First-principles data

Formula	Space group	Case	Functional	Remark	Result	experimental value
Nb4B2SnTe	P-6m2	uniaxial strain ε = +2.4% along [11-20]	MACE-MPA-0 (machine-learned potential)	-	volume 16.6 Å^3/atom	-
RbLiZnS2	C2/c	(100) plane strained biaxially by +1.5%	DFT (PBEsol)	-	computed VBM–CBM gap 2.60 eV	-
NbRh7	Fm-3m	-	SCAN	-	ΔHf -0.27 eV atom⁻¹	-
CdZn3Se2Te2	Cm	(001) plane strained biaxially by +3.6%	AM05	-	computed direct gap Eg,dir 0.385 eV	-
Ir4S3OCl4	P3m1	-	DFT-LDA	-	directional harmonic mean hole mass ⟨1/mh*⟩⁻¹ 1.264 m0	-
SrCa2O3	P-3m1	at a pressure of 12 GPa	r2SCAN+rVV10	-	volume 13.5 Å^3/atom	-
SrIr3Ga2	P6/mmm	-	DFT (PBEsol)	-	ΔHf -0.45 eV atom⁻¹	-
MgMn6Se5Te2	R3m	using the MgZn6Se5Te2 cell parameters	r2SCAN meta-GGA	-	net spin moment 2.14 Bohr magnetons per atom	-
Cu2Ga2Ge	P-3m1	-	MACE-MPA-0 (machine-learned potential)	without LO-TO splitting	highest-frequency Γ mode without LO–TO splitting 164 cm-1	-
galena (lead sulfide)	-	-	r2SCAN+rVV10	without LO-TO splitting	highest-frequency Γ mode without LO–TO splitting 62 cm-1	highest zone-centre phonon = 65 cm⁻¹ (at 300 K)
β-thorium tetrachloride	-	-	r2SCAN meta-GGA	-	ΔHf -2.51 eV atom⁻¹	formation enthalpy = -1186.2 kJ/mol (298 K)
RhZr	Pm-3m	-	HSE12s	-	computed VBM–CBM gap 0.00 eV	RhZr (phase not stated): band gap = 0 eV (a metal, no gap)
Al5As2Sb3	Imm2	-	DFT (PBEsol)	-	volume 26.5 Å^3/atom	-
Ba2ZrS2Te2	I4/mmm	-	HSE06 hybrid DFT	-	computed direct gap Eg,dir 0.642 eV	-
Ba2TiPbO6	Amm2	-	DFT (PBEsol)	-	Hill-averaged shear modulus GH 65.91 GPa; E_VRH 165.3 GPa; ν (Hill average) 0.254; aggregate compressional wave velocity VP 5.262 km/s; transverse elastic wave velocity in the polycrystal 3.022 km/s	-
half-Heusler TiPtGe	-	(110) plane strained biaxially by +3%	MACE-MPA-0 (machine-learned potential)	-	volume 18.4 Å^3/atom	-
MgCdS2	P3m1	-	PBEsol on HSE06 bands + spin-orbit coupling	-	one-third of the trace of the electron mobility tensor at 300 K 261.3 cm²/(V s); μn (⊥ c, T = 300 K) 272.3 cm²/(V s); μe,∥c (300 K) 239.3 cm²/(V s); electron mobility μe in the loading direction at T = 300 K 272.3 cm²/(V s); mean transverse electron mobility (⊥ to the loading axis, 300 K) 255.8 cm²/(V s); isotropically averaged hole mobility (T = 300 K) 17.13 cm²/(V s)	-
SrAg2GeS4	I222	-	HSE06 hybrid DFT	-	ΔHf -0.86 eV atom⁻¹	-
Cr3Si-type Mo3Sn	-	(001) plane strained biaxially by -3%	LDA (VWN)	-	density of electronic states g(E) within roughly 0.2 eV on either side of the Fermi level 0.594 states/eV per atom	-
KNa4CuO2Se	P4/mmm	-	r2SCAN+D3(BJ)	-	static relative permittivity 7.2	-
CaInGe	C2/m	-	DFT (PBEsol)	-	volume 23.8 Å^3/atom	-
zinc germanate	Imma	using the Zn2ZrO4 cell parameters	HISS	-	lowest optical phonon frequency at Γ (imaginary shown as negative) -84.89 cm-1	-
Ca3Ag2Ga	Cmmm	-	PET-MAD-S 1.6 (machine-learned potential)	-	lowest optical phonon frequency at Γ (imaginary shown as negative) 32.49 cm-1	-
V3PdAu	Fmm2	-	r2SCAN meta-GGA	-	lattice parameter a 4.282 Å; b-axis length 4.281 Å; unit cell dimension c 15.66 Å; mass density 10.56 g/cm³; nearest-neighbor distance averaged over all atoms 2.590 Å; mean Au–neighbor distance (14 nearest neighbors) 2.915 Å	-
Mg3BAsO3	P63/mmc	-	SevenNet-l3i5 (machine-learned potential)	without LO-TO splitting	highest-frequency Γ mode without LO–TO splitting 1254 cm-1	-
Ga4CN2O	I-42m	using the Al4CN2O cell parameters	r2SCAN meta-GGA	-	static relative permittivity 9.9	-
Ba2CaSeO6	Fm-3m	-	PET-OMAD-S (machine-learned potential)	-	volume 13.6 Å^3/atom	-
BaRu2O6	P-31m	using the CaRu2O6 cell parameters	r2SCAN meta-GGA	-	nearest-neighbor distance averaged over all atoms 1.967 Å; avg. NN distance at the Ba site (6 neighbors) 2.505 Å	-
CaYPt2	P4/mmm	-	r2SCAN meta-GGA	without LO-TO splitting	highest-frequency Γ mode without LO–TO splitting 234 cm-1	-
MgAgSb	F-43m	-	WC	doubtful: it includes the strain energy of another functional's geometry	ΔHf -0.26 eV atom⁻¹	-
Ag2Zn4AlSi	P-6m2	-	r2SCAN meta-GGA	-	density of electronic states g(E) within roughly 0.2 eV on either side of the Fermi level 0.281 states/eV per atom	-
Zn3CdO8	R-3	-	DFT (PBEsol)	-	static relative permittivity 11.0	-